DFT results

TiNb2TaSi4 (space group Pmm2) by r²SCAN (remark: doubtful: it relaxed to a cell whose proportions differ from the given one's by over 8%) → average DOS within approximately ±0.2 eV of the Fermi level 0.451 states/eV per atom
rhombohedral TbOF by GAM → net magnetization 2.00 Bohr magnetons per atom
zinc-blende InSb (space group F-43m), +1.6% biaxial strain in the (110) plane by PET-MAD-S 1.6 (machine-learned potential) → V/N 35.7 Å³ per atom; vs lab value: unstrained InSb (F-43m): volume = 33.98 Å³/atom (diffraction)
Ag3AsO4 (space group R3c), uniaxially strained by -0.5% along [11-20] by HSE06 (remark: doubtful) → strain energy Es 0.058 meV atom⁻¹, uniaxial stress σ (positive in tension) -0.213 GPa
Lu4Ge3 (space group I-43d), 1.5 GPa by TM → V/N 21.5 Å³ per atom
NaYIn2I6 (space group R3) by WC → orientationally averaged effective hole mass (harmonic average) 1.375 m_0
La3Pd4Cu4 (space group Immm), uniaxially strained by +1.5% along [100] by SevenNet-0 (machine-learned potential) → V/N 19.9 Å³ per atom
TiIrCuAl5 (space group P3m1), under biaxial strain of +3% in the (0001) plane, other dimensions fixed by PBEsol → average DOS within approximately ±0.2 eV of the Fermi level 0.543 states/eV per atom, strain energy Es 24.07 meV atom⁻¹, mean in-plane stress σ∥ (positive = tensile) 7.805 GPa
GaAl2Bi3 (space group P3m1), on the lattice of GaAl2Sb3 by r²SCAN → shear modulus (VRH average) 25.52 GPa, Young's modulus (Voigt–Reuss–Hill average) 67.69 GPa, elastic stiffness constant C11 104.4 GPa, elastic stiffness constant C12 48.26 GPa, elastic stiffness constant C13 42.18 GPa, elastic stiffness constant C33 109.6 GPa
AlMo5 (space group Cmmm) by r²SCAN → Debye temperature (elastic) 434.8 K
HfMnCoPt (space group Pmmm) by BLYP → net magnetization 0.96 Bohr magnetons per atom
ScAl4N5 (space group Imm2) by PBEsol → ΔHf -1.49 eV atom⁻¹
Ca8Pd (space group Fm-3m) by LDA → ΔHf -0.18 eV atom⁻¹
Cd4SnO5 (space group I4) by SCAN+rVV10 → calculated direct gap Eg,dir 1.994 eV
Pd2NiSn (space group P4/nmm) by vdW-DF-C09 → ΔHf -0.34 eV atom⁻¹
rhombohedral BaBiO3 (space group R-3), -3% uniaxial strain along [0001], other dimensions held by AM05 → calculated direct gap Eg,dir 1.312 eV
SrMnIn3 (space group Pm-3m) by HSE06 → ΔHf -0.13 eV atom⁻¹
CaLi2Ga (space group Fm-3m) by RPA@r2SCAN → ΔHf -0.20 eV atom⁻¹
C34H22S4 (space group C2/m), 1.5 GPa by SCC-DFTB+LJ (tight binding) → effective mass of electrons 5.03 m_0
ZnVO3 (space group R-3) by r²SCAN → ΔHf -2.21 eV atom⁻¹
wadsleyite (Mg2SiO4) (space group Imma), at 5 GPa by rigid-ion Morse (force field) → V/N 9.6 Å³ per atom; vs lab value: Mg2SiO4 (Imma) at ambient pressure: volume = 9.61 Å³/atom (diffraction)
Cu2FeAlO4 (space group P312) by MACE-MPA-0 (machine-learned potential) → bulk modulus K 119 GPa
NbS2 (space group Pa-3) by rev-vdW-DF2 → calculated VBM–CBM gap 0.00 eV; vs lab value: NbS2 (2H, P63/mmc): band gap = 0 eV (a metal, no gap)
C20H28F2O4 (space group P21/c) by HSE06+D3(BJ) (remark: without LO-TO splitting) → highest optical phonon frequency at Γ 3237 1/cm
Hf2ZrSe4Te2 (space group Cm), 8 GPa by rev-vdW-DF2 → average DOS within approximately ±0.2 eV of the Fermi level 0.263 states/eV per atom
Nb2MoTe6 (space group C2/m), (100) in-plane biaxial strain of +0.5% by rev-vdW-DF2 (remark: doubtful) → average DOS within approximately ±0.2 eV of the Fermi level 0.364 states/eV per atom
Ga2B2N3As (space group Imm2) by rev-vdW-DF2 → calculated direct gap Eg,dir 1.881 eV
Pb2ZnSnS4 (space group R-3m), lattice fixed to that of Pb2CdSnS4 by evGW@r2SCAN → calculated direct gap Eg,dir 0.626 eV
Ti3Co2Si3 (space group Cmcm), uniaxially strained by -2.4% along [010] by r²SCAN → V/N 13.3 Å³ per atom
V6MnRu (space group P4/mmm) by MS-PBEl (remark: doubtful: it includes the strain energy of another functional's geometry) → ΔHf -0.24 eV atom⁻¹
Ga3AlN3Sb (space group Pm) by PBEsol → V/N 15.6 Å³ per atom
C8H8OS2 (space group P-1), (001) in-plane biaxial strain of +1% by MACE-MPA-0+D3(BJ) (machine-learned potential) (remark: doubtful: it relaxed to a cell whose proportions differ from the given one's by over 8%) → strain energy Es 0.154 meV atom⁻¹, mean in-plane stress σ∥ (positive = tensile) 0.236 GPa